Formula & Space group & Case & Functional & Result & experimental value \\
\hline
Ti$_2$ZrBa$_3$O$_9$ & P$\bar{3}$m1, No. 164 & neutral F interstitial (F$_{i}$), 30 atoms per supercell & revM06 & computed largest energy gap near the Fermi level 2.947 eV; total spin moment per cell 1 μB; largest local magnetic moment (spin contribution) 0.230 μB & - \\
tetragonal barium molybdate & - & substitutional Sr on the Ba site (Sr$_{Ba}$), with 12.5% strontium & HSE06 & computed largest energy gap near the Fermi level 5.679 eV; computed gap between the highest occupied and lowest unoccupied levels 5.679 eV & undoped BaMoO4 (scheelite, I41/a): optical gap 4.47 eV (powder, ball-milled 30 min at 850 rpm, crystallite size 27 nm, UV-Vis absorption) \\
CdPbSeTe & R3m, No. 160 & neutral Se-on-Pb antisite defect (Se$_{Pb}$), 28 atoms per supercell & r²SCAN & computed largest energy gap near the Fermi level 1.395 eV; computed gap between the highest occupied and lowest unoccupied levels 1.395 eV & - \\
Sr$_2$SnO$_4$ (strontium orthostannate) & Cmce, No. 64 & substitutional P on the O site (P$_{O}$) (4-fold site), 1 out of 16 & r²SCAN & computed largest energy gap near the Fermi level 1.376 eV; computed gap between the highest occupied and lowest unoccupied levels 0.515 eV & undoped Sr2SnO4 (Cmce): optical gap 4.6 eV (roughly, at an unstated temperature, by optical absorption) \\